First-principles data

ScInP2 (space group P4/mmm); DFT-LDA; density of states within about 0.2 eV of the Fermi level: 0.357 states/eV per atom; mean Fermi velocity: 5.436 10⁵ m/s
MoS<sub>8</sub>W<sub>3</sub> (space group Imm2); PBE+D3(BJ); hole mass (harmonic mean over directions): 0.658 m_e
GeNi<sub>2</sub>Pd<sub>2</sub>Si (space group P-6m2); DFT (PBE); density of states within about 0.2 eV of the Fermi level: 0.596 states/eV per atom
Al<sub>9</sub>BaNi<sub>2</sub> (space group P6/mmm); DFT (PBE); energy of formation: -0.4 eV per atom
zinc-blende aluminum arsenide (space group F-43m), with the lattice vectors of GaAs; DFT (PBE) (remark: without LO-TO splitting); top optical phonon: 344 cm⁻¹ [measured: unstrained AlAs (zinc blende, F-43m): highest zone-centre phonon 363 cm⁻¹ (Raman)]
Li4Fe3O6 (space group P1); PBE+U; largest spin moment on one atom: 4.230 μB
CoCl2 (space group P-3m1); vdW-DF-cx; lowest optical phonon at the zone centre (negative if imaginary): 167.0 cm⁻¹
SnWS2Se2 (space group P-6m2); PBE+D3(BJ); energy of formation: -0.4 eV per atom
Ga2AlN3 (space group P3m1), +3% biaxial strain in the (0001) plane; DFT (PBEsol); lowest optical phonon at the zone centre (negative if imaginary): 125.4 cm⁻¹
B2 AgCd; DFT (PBEsol); bulk modulus: 98 GPa
C<sub>2</sub>GeSi<sub>2</sub> (space group R3m), pressurized to 0.5 GPa; DFT-LDA; volume: 12 Å³ per atom
rock-salt SrS (space group Fm-3m); PBE0@PBE; calculated band gap: 4.2 eV [measured: band gap 4.1 eV (298 K)]